Simulation summary

According to PBEsol, GaP [F-43m] (fixed GaAs cell) has a calculated band gap of 0.5 eV. Experiment gives unstrained GaP (cubic, F-43m) a band gap of 2.26 eV (300 K).
At the revPBE+D3(BJ) level, ordered CdS0.5Se0.5 [C2/m] (-1.5% biaxial strain parallel to (100)) (remark: doubtful: the gap is so narrow that the bands may be crossed or inverted) shows a calculated band gap of 0.1 eV.
According to PBE, a sheet of BSb has a calculated band gap of 0.3 eV.
At the RPBE+D3 level, KLaSi4 [Pmmm] shows a calculated band gap of 0.0 eV.
At the r2SCAN level, In2GaSe3 [P-3m1] shows a calculated band gap of 0.0 eV.
According to PBE, ordered Sn1.5Ge0.5C [I-4m2] (-2% axial strain in the [110] direction) has a calculated band gap of 0.0 eV.
According to PBE, LaCo2GeSi [I4mm] has a calculated band gap of 0.0 eV.
According to PW91, Mo4Cr4CN7 [P3m1] (remark: doubtful) has a calculated band gap of 0.0 eV.
According to HSE06@PBE, Lu2CdS4 thiospinel has a calculated band gap of 2.1 eV. Measurements on it find a band gap of 2.5 eV (powder, 300 K, optical).
According to HSE06, HfZrS2TeSe [Pm] (-3.6% biaxial strain parallel to (001)) has a calculated band gap of 0.0 eV.
According to PBEsol, GeSn4S2Te3 [I4mm] (at a pressure of 1 GPa) has a calculated band gap of 0.0 eV.
At the PBE level, Sr2ZnMoO6 [Fm-3m] (-2% uniaxial strain along [001]) shows a calculated band gap of 2.0 eV. In experiments on unstrained Sr2ZnMoO6 (I4/m), the band gap is 2.7 eV (powder, diffuse reflectance).
According to PW91, ScTa [P4/mmm] has a calculated band gap of 0.0 eV.
At the PW91 level, orthorhombic InS [Pnnm] (-2.25% biaxial strain parallel to (001)) shows a calculated band gap of 0.9 eV. In experiments on unstrained InS (Pnnm), the band gap is 1.9 eV (single crystal, 300 K, optical measurements).
At the rev-vdW-DF2 level, SnPt2S3Se3 [P3m1] (+1.5% axial strain in the [11-20] direction) (remark: doubtful: the gap is so narrow that the bands may be crossed or inverted) shows a calculated band gap of 0.0 eV.
According to PBEsol, ZrTaSi2 [Pm] has a calculated band gap of 0.0 eV.